Simulation summary

According to r²SCAN+D4, Hg3(HF2)F in C2/m has a D_calc of 9.51 g cm⁻³ and a ΔE vs. competing phases of 64 meV per atom.
According to HSEsol, rock-salt lanthanum phosphide has a volume per atom of 27.1 Å^3/atom. Measurements on LaP (Fm-3m) find a volume of 27.18 Å³/atom (diffraction).
According to HSE06 hybrid DFT, NbMoTe3I in P3m1 has a theoretical minimum direct energy gap of 0.67 eV.
At the r2SCAN meta-GGA level, FeAl3O6 in Pm shows a volume per atom of 10.4 Å^3/atom.
At the r2SCAN meta-GGA level, ThMnCo4 in P6_3mc shows a total magnetic moment per atom of 1.65 Bohr magnetons per atom.
According to the RPA on formation and cohesion (on PBEsol's orbitals), SrAuP in P6_3/mmc has an atomisation energy per atom within the random phase approximation (RPA) of 3.66 eV atom⁻¹ and a formation energy in the random phase approximation of -0.96 eV atom⁻¹.
According to r²SCAN+rVV10, EuGaHF4 in P4/nmm (remark: the magnetic order is undecided) has a total magnetic moment per atom of 1.00 Bohr magnetons per atom.
According to HSE06 hybrid DFT, Lu2Si3O9 in P-62m has a theoretical minimum direct energy gap of 6.09 eV.
At the r2SCAN meta-GGA level, LiTiOF3 in Cc shows a volume per atom of 11.4 Å^3/atom.
According to PET-OMat corrected by PBEsol, PrInN2 in Pna2_1 (temperature: 1200) has a mean linear thermal expansion coefficient from 300 to 1200 K by molecular dynamics with a DFT-corrected potential of 6.9 ppm/°C, a difference between the largest and smallest axial thermal expansion coefficients over 300–1200 K from molecular dynamics with a DFT-corrected potential of 7.2 ppm/°C and an absolute value of the average linear CTE (300–1200 K) of 6.9 ppm/°C.
At the r²SCAN+U level, Ca2MnFeO5 in Ima2 shows a total magnetic moment per atom of 0.00 Bohr magnetons per atom.
According to GGA-PBE, Li3Rh5Ir4 in Imm2 has an elastic shear modulus of 100 GPa and a tensile modulus of 260 GPa.